DFT results

* PbGeSi4 [Cm]: hybrid DFT (HSE06) volume 23.1 Å³ per atom
* Co2RuFeZr2Sc2 [I4mm], ε_biax = -1.2% in the (001) plane: PET-OMat-S (machine-learned potential) volume 15.9 Å³ per atom
* Al2Ag2STeSe2 [C2], ε_biax = -1% in the (001) plane: PET-OMAD-S (machine-learned potential) volume 24.3 Å³ per atom
* HfRu3N4 [Pm-3m]: DFT (r2SCAN) volume 10.4 Å³ per atom
* Au4Zn [I4/mmm]: DFT-LDA volume 16.0 Å³ per atom
* hafnium tantalum nitride HfTaN [P3m1]: MS2 volume 14.1 Å³ per atom
* niobium vanadium carbide NbV3C4 [Pm-3m]: hybrid DFT (HSE06) volume 9.4 Å³ per atom
* ZnGePAs [R3m]: r²SCAN+SOC volume 21.4 Å³ per atom
* osmium selenide Os2Se5 [C2/m]: TM volume 22.7 Å³ per atom
* Sc3ZnAl2 [P4/mmm], -1.5% biaxial strain in the (110) plane: SCAN+rVV10 volume 18.3 Å³ per atom
* sodium silver zirconium selenide NaAg3ZrSe4 [P-43m]: hybrid DFT (HSE06) volume 28.5 Å³ per atom
* CaLa2PtN [P4/mmm]: DFT (PBEsol) volume 22.7 Å³ per atom
* plattnerite (lead dioxide), ε_biax = +0.5% in the (110) plane: r²SCAN+SOC volume 14.2 Å³ per atom; vs experiment: unstrained PbO2 (P42/mnm): volume = 13.88 Å³/atom (diffraction)
* Se2S [C2], ε_biax = +1% in the (010) plane: rVV10 (remark: doubtful: it relaxed to a cell whose proportions differ from the given one's by over 8%) volume 25.9 Å³ per atom
* CaSc2TiO6 [R3]: MS-PBEl volume 12.3 Å³ per atom
* InP (indium phosphide) [P-6m2]: DFT (PBEsol) volume 21.1 Å³ per atom; vs experiment: InP (F-43m): volume = 25.03 Å³/atom (diffraction)
* MoNbSe3Te [P3m1]: vdW-DF2 volume 25.7 Å³ per atom
* InGa5TlSb7 [R3m]: PET-OMat-S+D3(BJ) (machine-learned potential) volume 30.8 Å³ per atom
* intermetallic TaRh [Cmcm]: MACE-MPA-0 (machine-learned potential) volume 16.1 Å³ per atom
* Ta3C2S [P63/mmc]: DFT (r2SCAN) volume 12.5 Å³ per atom
* wurtz-stannite GaCd2AgS4: hybrid DFT (HSE06) volume 23.7 Å³ per atom; vs experiment: volume = 23.30 Å³/atom (293 K, diffraction)
* TaIrRhZn [I-4m2]: SevenNet-l3i5 (machine-learned potential) volume 15.1 Å³ per atom
* Ca2PBr [R-3m]: PET-OMAD-S (machine-learned potential) volume 26.1 Å³ per atom
* HgSnAs2 [I-42d]: HISS+SOC volume 27.7 Å³ per atom